Computed values

- InRh2Sc (Fm-3m), neutral V_In center: r2SCAN meta-GGA total magnetic moment change ΔM upon vacancy formation 0.00 μB
- PdBa4Se5 (I4/m): HSE06 hybrid DFT average volume per atom 33 Å³ per atom
- Fe3Al4N5 (C222), (010) surface: r2SCAN meta-GGA surface energy per unit area 2.0 J/m2
- ZnLi2Se2 (P42/nmc): derived from HSE06, and from the study of doping limits (r2SCAN+rVV10, against HSE06's band edges) width of the Fermi-level window between the doping limits 1.00 eV
- CoNdSiF (P4/nmm): r2SCAN meta-GGA (remark: 4f levels left out) calculated band gap 0.0 eV
- SnPdMg (F-43m): r2SCAN meta-GGA average volume per atom 21 Å³ per atom
- magnesium telluride (Fm-3m): HSE06 hybrid DFT calculated band gap 1.1 eV; vs lab value: MgTe (F-43m): band gap 3.6 eV
- AlY5Si6O21 (C2): DFT (PBEsol) B_0 141 GPa
- VTaO4 (Cmmm): r2SCAN meta-GGA magnetic moment 0.0 μB per atom
- SnK2Se2S (C2/m): HSE06 hybrid DFT calculated E_g (direct) 2.88 eV, calculated E_g (with SOC) 2.82 eV
- In2Pr5As4 (I4/mmm): r2SCAN meta-GGA B_0 69 GPa
- Sn3Ta9N4 (P-31m): DFT (PBEsol) average volume per atom 16 Å³ per atom